With r2SCAN meta-GGA, we obtain for Sc2SbO (Pmmn, #59) a net moment of 0.0 μB/atom.
With a search for hops corrected in HSE06 (with a learned potential, which alone relaxed some or all structures), we obtain for γ-tellurium dioxide (P212121, #19) (ion: Cu, by: interstitial, directions: 1) a migration barrier for interstitial Cu along the easiest path, by HSE06 of 0.57 eV.
With r2SCAN meta-GGA, we obtain for CuTe8S7O32 (P1, #1) an energy of formation of -1.0 eV/atom.
With r2SCAN meta-GGA, we obtain for the alpha-Zn2BaAs2(102) surface (Pnma, #62) a surface energy of 0.7 J/m2.
Calculations on kagome FeSn (P6/mmm) with r2SCAN meta-GGA yield an elongation of the equilibrium shape of 1.05, a flatness of the equilibrium shape of 1, a share of the equilibrium shape on its main form of face of 43 %, a mean surface energy of the equilibrium shape of 1.07 J/m², a formation energy of a 5 nm particle of 0.226 eV per atom and a sphericity of the equilibrium shape of 0.93.
Calculations on Zn2ZrGe (P4/mmm, #123) with r2SCAN meta-GGA yield a density of 7.46 g/cm³, a cohesive energy of 3.54 eV/atom and a states at Fermi level of 0.284 per eV per atom.
With r2SCAN meta-GGA, we obtain for GaZr2 (I4/mcm, #140) an energy of formation of -0.5 eV/atom. Experimentally, it has a formation enthalpy of -160.2 kJ/mol (powder, high-temperature direct synthesis calorimetry).
With r2SCAN meta-GGA, we obtain for W3Ta5 (P4/mmm, #123) a density of 17.67 g/cm³, an energy above competing phases of 2 meV/atom, a cohesive energy of 8.04 eV/atom and a states at Fermi level of 0.86 per eV per atom.
With HSE06 hybrid DFT, we obtain for CuAlP2S6 (P21) a calculated band gap of 3.3 eV.
Calculations on VTi2O5 (Cc, #9) with r2SCANh yield a volume of 11 Å³/atom.
With r2SCAN meta-GGA, we obtain for Cu9Pd2La3 (Immm, #71) a density of 8.28 g/cm³, an energy above competing phases of 59 meV/atom, a cohesive energy of 4.19 eV/atom and a states at Fermi level of 0.38 per eV per atom.
With r2SCAN meta-GGA, we obtain for Nb8Sr15BaO24N8 (Cm, #8) an energy of formation of -2.7 eV/atom.
Calculations on a neutral Si monovacancy in Ge3Si (P-4m2, #115) (Si-rich) with r2SCAN meta-GGA yield a defect formation energy of 3.0 eV.
With r2SCANh, we obtain for W7Sr24SbO48 (P-1, #2) a volume of 14 Å³/atom.
Calculations on the (0001) surface of rhombohedral Bi2Se3 (R-3m) with r2SCAN+D4 yield a surface energy of 0.1 J/m2.
Calculations on cadmium metavanadate (Pnma, #62) with HSE06 hybrid DFT yield a calculated band gap of 3.8 eV.
With r2SCAN meta-GGA, we obtain for F at infinite dilution in Ta2MgN3 (P63/mcm, #193) a heat of solution of F on N's site of -1.61 eV, a heat of solution of F on N's site at saturation of 4.14 eV and a change of volume by one atom of F on N's site of 4.0 Å³.
With r2SCAN meta-GGA, we obtain for Ga4In2O9 (C2/m, #12) a net moment of 0.0 μB/atom.
Calculations on TaCu3TeS3 (R3m, #160) with HSE06 hybrid DFT yield a net moment of 0.0 μB/atom.
Calculations on Pt3Pr2 (Cmce, #64) with r2SCAN meta-GGA yield a bulk modulus of 125 GPa.
With HSE06 hybrid DFT, we obtain for LiAg3O2 (Ibam) a calculated band gap of 1.8 eV.
Calculations on Bi4TeS5 (C2/m) with r2SCAN+rVV10 yield a net moment of 0.0 μB/atom.
Calculations on Au2HgGeTe3S (Cm, #8) with r2SCAN+rVV10 yield a net moment of 0.0 μB/atom.
With HSEsol, we obtain for Ga7Mg16Ag8SbTe32 (I-42m, #121) a net moment of 0.0 μB/atom.